compound & space group & system & functional & remark & result & experimental value \\
\hline
Y2RhAuAl4 & Amm2 & - & MS2 & - & electronic density of states near the Fermi level (within about 0.2 eV) 0.409 states/eV per atom & - \\
Cu$_3$SbS$_4$ & P$\bar{4}$3m & uniaxial strain ε = -1.2% along [111] & DFT-PBEsol & without LO-TO splitting & highest Γ-point phonon frequency 314 cm⁻¹ & Cu3SbS4 (I-42m): highest zone-centre phonon = 344 cm⁻¹ (film, Raman) \\
AgY$_2$Cd & Fm$\bar{3}$m & - & AM05 & - & formation energy from the elements -0.34 eV per atom & - \\
Al4CO4 & Cmc21 & -2% uniaxial strain along [010] & DFT-r2SCAN & - & static k value 6.0 & - \\
ordered Al$_{1.5}$Ga$_{0.5}$CO & Fmm2 & uniaxial strain ε = -1.6% along [010] & DFT-r2SCAN & - & lowest zone-centre optic mode frequency (negative when imaginary) 173.7 cm⁻¹; average high-frequency dielectric constant 5.176; directionally averaged long-wavelength refractive index 2.275 & - \\
PbCd$_2$S$_3$ & P6$_3$mc & - & DFT-r2SCAN & - & average volume per atom 28.4 A^3/atom & - \\
SnAg$_5$ & R32 & - & DFT-r2SCAN & - & lowest zone-centre optic mode frequency (negative when imaginary) 64.04 cm⁻¹ & - \\
Rb2ZnCl2Br2 & I4/mmm & - & SCAN+rVV10 & - & average volume per atom 29.2 A^3/atom & - \\
TiHfSi & P4/nmm & uniaxial strain ε = +1.6% along [110] & DFT-r2SCAN & - & electronic density of states near the Fermi level (within about 0.2 eV) 0.781 states/eV per atom; strain energy per atom 2.782 meV/atom; applied uniaxial stress (σ > 0 for tension) 3.393 GPa & - \\
ordered Cd$_{0.8}$Hg$_{0.2}$S$_{0.8}$Te$_{0.2}$ & I$\bar{4}$m2 & - & PET-MAD-S 1.6 (machine-learned potential) & - & B$_0$ 53 GPa & - \\
ordered CuGa$_{0.5}$Al$_{0.5}$Se$_2$ & I$\bar{4}$2m & - & rMS-RPBEl & - & average volume per atom 22.2 A^3/atom & - \\
VNb$_5$ & C2/m & - & PET-OMAD-S (machine-learned potential) & without LO-TO splitting & highest Γ-point phonon frequency 191 cm⁻¹ & - \\
TaBaO$_3$ & Pm$\bar{3}$m & - & LDA+SOC & - & electronic density of states near the Fermi level (within about 0.2 eV) 0.221 states/eV per atom & - \\
Zn$_4$RhSc & F$\bar{4}$3m & uniaxial strain ε = +2.4% along [001] & DFT-r2SCAN & - & average volume per atom 14.5 A^3/atom & - \\
ordered In$_{0.5}$Al$_{0.5}$Sb$_{0.25}$As$_{0.75}$ & P$\bar{4}$m2 & uniaxial strain ε = +0.75% along [001] & DFT-HSE06 & - & unit-cell parameter a 4.232 Å; c 12.09 Å; mass per unit volume 4.834 g/cm^3; mean nearest-neighbour (NN) spacing 2.570 Å; shortest center-to-vertex distance in the As coordination polyhedron 2.501 Å; longest As bond length in the first coordination shell 2.641 Å & - \\
Hg2GeTe4 & I-4 & +2.25% shear strain between [001] and [100] & DFT-PBEsol & doubtful: the gap is so narrow that the bands may be crossed or inverted & computed E$_g$^dir 0.027 eV & unstrained Hg2GeTe4 (I-4): band gap = 0.4 eV (polycrystal, Goldsmid-Sharp estimate from the measured Seebeck maximum) \\